[r²SCAN] Zr3CuN in Cmcm: cell volume per atom = 16.6 Å³/atom
[r²SCAN+DMFT at 600 K] monoclinic N6 Ta3 Zr1 in P21/m, monoclinic, double counting: following, bands: r2scan, kelvin: 600: relative DMFT spectral weight of the magnetic ions at the poorer gap edge (taken as 0 for no gap or a gap set by a wide band) = 0.00 %
[r²SCAN] cubic Co6 Li1 Y12 in Im-3, cubic: formation energy per atom = -0.04 eV/atom
[r²SCAN+rVV10] tetragonal Ag1 Cd2 Ga1 Te4 in I-42m, tetragonal: formation energy per atom = -0.40 eV/atom
[r²SCAN] tetragonal B1 Fe2 Ni1 in I-4, tetragonal: formation energy per atom = -0.16 eV/atom
[r²SCAN] rhombohedral Ba1 I6 Pt1 in R-3, rhombohedral: shear modulus G = 5 GPa, Young's modulus = 14 GPa
[GGA-PBEsol] CaAu2Cd5 in Immm: cell volume per atom = 21.5 Å³/atom
[r²SCAN+rVV10] orthorhombic ordered Sr0.5Ca0.5CO3 in Pmc21, orthorhombic: density = 3.39 g/cm3, decomposition energy ΔEd (compound minus competing phases) = 5 meV per atom, cohesive energy (E_coh) = 6.16 eV/atom
[r²SCAN+rVV10] monoclinic H3 K1 Li2 O3 in P21/m, monoclinic, (0 0 1) slab: surface energy σ = 0.31 J/m^2
[r²SCAN+U] Ni2Ge3O8 in C2/m: cell volume per atom = 10.2 Å³/atom
[r²SCAN] orthorhombic Nb1 O3 Sr1 in Pnma, orthorhombic, (0 0 1) slab: surface energy σ = 1.44 J/m^2
[r²SCAN+rVV10] tetragonal Mn1 O1 in I-4m2, tetragonal: cell volume per atom = 12.6 Å³/atom [measured: Mn1 O1 (Fm-3m): volume = 10.98 Å³/atom (diffraction)]